Simulation summary

When titanium orthosilicate in #65 (-1.5% biaxial strain in the (001) plane) is calculated with DFT-LDA, the energy relative to the unstrained cell is 6.781 meV/atom and the mean in-plane stress, positive in tension is -7.920 GPa.
When Sn3Ge5 in P3m1 (at 0.5 GPa) is calculated with GGA-PBE, the volume is 28.1 Å³/atom.
When the Ni-Fe compound NiFe in #187 (-0.8% uniaxial strain along [1-100]) is calculated with SevenNet-l3i5 (machine-learned potential), the energy relative to the unstrained cell is 0.219 meV/atom and the uniaxial stress, positive in tension is -0.769 GPa.
When the iridium cobalt nickel silicide IrCoNi2Si4 in #6 is calculated with GGA-PBEsol, the formation energy is -0.64 eV/atom.
When the Au-Ag compound AuAg3 in #59 is calculated with EAM (force field), the volume is 16.9 Å³/atom.
When 2H-silicon carbide in #186 (started as wurtzite) is calculated with r²SCAN (remark: doubtful: it includes the strain energy of another functional's geometry), the energy relative to the R3m structure is 4.13 meV/atom.
We ran GGA-PBEsol on ordered Mo0.5W0.5O3 in #99 (+2.4% biaxial strain in the (110) plane) and found that its volume is 14.6 Å³/atom.
When the palladium niobium selenide Pd3Nb2Se8 in #55 is calculated with r²SCAN (remark: doubtful), the electron effective mass is 0.60 m_e.
We ran r²SCAN on AlBNAs in #160 and found that its volume is 12.4 Å³/atom.
We ran GGA-PBE on the Ti-Nb-Al compound TiNbAl2 in #123 and found that its density is 4.889 g/cm³, its mean distance to the nearest neighbour is 2.835 Å, its lattice constant a is 2.835 Å, its lattice constant c is 8.226 Å and its mean distance from the Nb site to its 12 nearest neighbours is 2.872 Å.
When ordered SbTe0.5Se0.5 in #166 is calculated with r²SCAN, the theoretical band gap is 0.00 eV.
We ran PET-MAD-S 1.6+D3(BJ) (machine-learned potential) on Pd3P2S8 in P-3m1 (+1.5% uniaxial strain along [1-100]) and found that its volume is 23.0 Å³/atom. As measured, unstrained Pd3P2S8 (P-3m1) has a volume of 22.54 Å³/atom (diffraction).
When rock-salt indium nitride in #225 (+1.5% biaxial strain in the (001) plane, other dimensions held) is calculated with GGA-PBE (remark: doubtful), the density of states within about 0.2 eV of the Fermi level is 0.014 states/eV per atom.
When gallium antimonide is calculated with PET-OMat-S+D3(BJ) (machine-learned potential), the volume is 28.8 Å³/atom.
We ran PET-OMat-S (machine-learned potential) on the Pt-Ni-Ru compound PtNiRu2 in #12 and found that its volume is 13.6 Å³/atom.
When the copper magnesium selenide CuMgSe2 in #160 (+2% uniaxial strain along [0001]) is calculated with RPBE, the volume is 25.9 Å³/atom.
When Mg4Al6O12S in #217 (on the lattice of Cd4Al6O12S) is calculated with GGA-PBE, the shear modulus (Hill average) is 44.10 GPa, the Young's modulus (Hill average) is 106.0 GPa, the elastic constant C11 is 105.2 GPa, the elastic constant C12 is 36.49 GPa and the elastic constant C44 is 52.13 GPa.
We ran r2SCAN+rVV10 on the molybdenum hafnium sulfide MoHfS4 in #187 (remark: doubtful) and found that its density of states within about 0.2 eV of the Fermi level is 0.119 states/eV per atom.
When the barium calcium titanium oxide Ba2CaTi3O9 in #65 is calculated with HSE06+D3(BJ)-ATM, the theoretical smallest direct gap is 3.410 eV.
We ran PET-MAD-S 1.6+D3(BJ) (machine-learned potential) on Cd7S5Se2 in #160 (-1% uniaxial strain along [1-100]) and found that its energy relative to the unstrained cell is 0.343 meV/atom and its uniaxial stress, positive in tension is -0.408 GPa.
When the potassium aluminum zirconium oxide KAlZr2O6 in #38 is calculated with r²SCAN (remark: doubtful), the hole mass (harmonic mean over directions) is 2.607 m_e.
We ran PBE+D3(BJ) on Re4S3Se3Te2 in Pm and found that its density is 9.398 g/cm³, its mean distance to the nearest neighbour is 2.469 Å, its lattice constant a is 5.942 Å, its lattice constant b is 3.137 Å, its lattice constant c is 12.63 Å and its β of the conventional cell is 90.19 °.
We ran AM05 on titanium monosulfide in #187 and found that its mean Fermi velocity is 2.228 10⁵ m/s.
When the yttrium aluminum arsenide Y5AlAs6 in #187 is calculated with PET-MAD-S 1.6+D3(BJ) (machine-learned potential), the volume is 28.8 Å³/atom.